Relaxed structures from a DFT study of As on W's site in WO3 (P21/c)

They can include metastable forms and reference structures, such as a clean host or a free molecule. Learned potentials proposed many of the starting structures, and made any amorphous part.

A periodic cell (AsO48W15, charge +3), relaxed in r2SCAN with forces of up to 0.32 eV/Å left:
64
Lattice="0 -10.3897 0 10.5708 0 0.0118 5.0934 -5.1948 7.7434" pbc="T T T"
O 9.236 -6.853 0.038
O 3.949 -6.895 0.074
O 9.336 -1.587 0.061
O 0.747 -8.094 0.997
O 2.464 -10.51 1.447
O 5.117 -10.254 1.615
W 6.594 -9.188 1.612
O 7.69 -5.26 1.581
O 10.397 -5.091 1.601
W 1.31 -4.01 1.622
W 6.382 -3.813 1.636
O 7.865 -10.491 1.691
O 2.505 -5.402 1.692
O 5.064 -5.031 1.655
O 10.467 -10.194 1.866
O 5.443 -7.64 2.128
O 10.676 -7.647 2.128
W 8.997 -6.362 2.108
O 8.017 -2.727 2.111
W 9.269 -11.782 2.223
W 3.844 -11.676 2.16
As 11.992 -9.393 2.198
O 8.019 -7.899 2.19
W 3.908 -6.665 2.216
O 2.754 -2.734 2.178
O 10.723 -2.507 2.165
O 5.403 -2.371 2.203
O 2.732 -8.093 2.388
O 6.521 -4.274 3.695
O 3.805 -11.255 3.85
O 6.497 -9.457 3.787
O 9.146 -6.082 3.835
O 11.791 -4.285 3.795
O 9.183 -11.458 3.942
O 11.879 -9.609 3.904
O 3.958 -6.19 3.904
O 10.273 -7.945 5.449
W 6.453 -3.85 5.374
O 4.998 -13.155 5.521
O 12.971 -12.869 5.469
W 6.524 -9.074 5.489
O 7.691 -7.679 5.472
W 11.804 -3.877 5.495
O 10.279 -13.183 5.578
O 7.642 -12.916 5.607
O 5.013 -7.952 5.577
O 12.968 -7.674 5.564
W 11.741 -8.962 5.658
O 5.268 -10.542 6.03
O 7.883 -10.343 6.01
W 9.096 -6.403 6.048
O 10.574 -5.358 6.032
O 13.211 -5.12 6.007
W 9.175 -11.69 6.108
W 14.383 -11.617 6.079
O 10.564 -10.535 6.115
O 13.15 -10.283 6.136
W 14.512 -6.438 6.097
O 5.35 -5.274 6.127
O 7.854 -5.061 6.074
O 11.59 -8.657 7.637
O 11.766 -13.987 7.654
O 6.494 -8.8 7.67
O 9.08 -6.859 7.736

A periodic cell (AsO48W15, charge +2, atomic moments summing to 0.9 μB), relaxed in r2SCAN with forces of up to 0.41 eV/Å left:
64
Lattice="0 -10.3897 0 10.5708 0 0.0118 5.0934 -5.1948 7.7434" pbc="T T T"
O 9.328 -1.575 0.04
O 3.949 -6.856 0.067
O 9.266 -6.831 0.051
O 0.715 -8.062 1.085
O 2.449 -10.581 1.46
O 5.091 -10.227 1.641
W 6.595 -9.204 1.625
O 7.629 -5.307 1.559
O 10.335 -5.018 1.622
W 1.293 -4.021 1.63
W 6.39 -3.825 1.631
O 7.83 -10.525 1.69
O 2.44 -5.453 1.707
O 5.022 -4.987 1.682
O 10.461 -10.181 1.851
O 5.459 -7.61 2.111
W 8.97 -6.365 2.107
O 2.809 -2.794 2.148
O 8.061 -2.763 2.068
W 9.285 -11.791 2.208
W 3.861 -11.712 2.159
As 11.995 -9.453 2.194
O 8.06 -7.925 2.17
O 10.749 -7.531 2.223
W 3.898 -6.695 2.197
O 10.778 -2.449 2.155
O 5.452 -2.337 2.209
O 2.769 -8.163 2.343
O 6.548 -4.244 3.697
O 6.509 -9.419 3.786
O 9.108 -6.065 3.831
O 11.794 -4.237 3.799
O 9.17 -11.496 3.935
O 3.798 -11.297 3.852
O 11.91 -9.635 3.899
O 3.933 -6.223 3.89
O 10.244 -7.988 5.43
W 6.444 -3.843 5.386
O 4.951 -13.217 5.533
O 12.922 -12.821 5.511
W 6.503 -9.042 5.497
O 7.649 -7.634 5.497
W 11.778 -3.84 5.507
O 10.232 -13.218 5.591
O 7.585 -12.878 5.648
W 11.733 -8.964 5.648
O 4.97 -7.992 5.578
O 12.919 -7.643 5.559
O 5.323 -10.598 5.996
O 7.934 -10.286 5.994
W 9.1 -6.385 6.044
O 10.622 -5.404 6.002
O 13.255 -5.072 5.991
W 9.162 -11.658 6.093
W 14.393 -11.603 6.084
O 10.611 -10.581 6.096
O 13.215 -10.236 6.148
W 14.5 -6.414 6.077
O 5.4 -5.331 6.096
O 7.908 -5.018 6.091
O 11.568 -8.67 7.632
O 11.758 -14.007 7.66
O 6.482 -8.825 7.669
O 9.112 -6.853 7.732
